Computed values

NaZnP (Pnma) by HSE06 → theoretical least direct gap 1.94 eV, density 3.71 g/cm³, energy above competing phases 16 meV/atom
HgGa₂Se₄ (mercury gallium selenide) (I4̄2m) by HSE06 → theoretical least direct gap 1.65 eV; vs observed: HgGa2Se4 (thiogallate, I-4): smallest direct gap = 1.95 eV (300 K, optical)
K₂Pd(CN)₄ (potassium tetracyanopalladate(II)) (P2₁/c) by HSE06 → theoretical least direct gap 5.54 eV, density 2.05 g/cm³, energy above competing phases 67 meV/atom
SrP3 (C2/m) by HSE06 → theoretical least direct gap 0.26 eV
ordered Rb₀.₅Na₀.₅IO₃ (Pc) by HSE06 → theoretical least direct gap 4.22 eV
ordered Mg₀.₇₅Zn₀.₂₅O (I4/mmm) by HSE06 → theoretical least direct gap 5.47 eV
Li₂CaMgCl₆ (R3) by r2SCAN → theoretical least direct gap 6.53 eV
SrPbSnI₆ (R3m) by HSE06 → theoretical least direct gap 3.14 eV
phase III potassium nitrate by r2SCAN → theoretical least direct gap 3.62 eV
AgCuThTe₃ (Cmcm) by HSE06 → theoretical least direct gap 0.94 eV
K₃Ga₄Al₅ (I4̄m2) by HSE06 → theoretical least direct gap 0.34 eV
ScSbS3 (Pnma) by HSE06 → theoretical least direct gap 2.25 eV
SrZnSbF (P4/nmm) by HSE06 → theoretical least direct gap 0.56 eV, density 5.52 g/cm³, energy above competing phases 3 meV/atom
Sr4BN3F2 (R-3m) by HSE06 → theoretical least direct gap 2.86 eV
LuSCl (Pmmn) by r2SCAN+D4 → theoretical least direct gap 3.22 eV
BaSrTi2O6 (Cm) by r2SCANh → theoretical least direct gap 3.73 eV, density 5.60 g/cm³; vs observed: BaSrTi2O6 (alloy, Pm-3m): smallest direct gap = 3.96 eV (film, optical transmittance)
Cs₂Na₃TaO₅ (C2/c) by HSE06 → theoretical least direct gap 4.95 eV, theoretical band gap with spin-orbit coupling 4.93 eV
AgPb3SbTe5 (R3m) by HSE06 → theoretical least direct gap 0.64 eV
zinc gallate spinel by HSE06 → theoretical least direct gap 4.67 eV
La2Y2OsI4 (C2/c) by r2SCAN → theoretical least direct gap 0.50 eV
NaMnBi (P63mc) by r2SCAN+rVV10 → theoretical least direct gap 0.82 eV
BiAsO₄ (bismuth arsenate) (Cmcm) by HSE06 → theoretical least direct gap 4.92 eV
BaAgF₅ (I4̄m2) by HSE06 → theoretical least direct gap 1.88 eV
MgTeCl₆ (R3) by r2SCAN+rVV10 → theoretical least direct gap 3.39 eV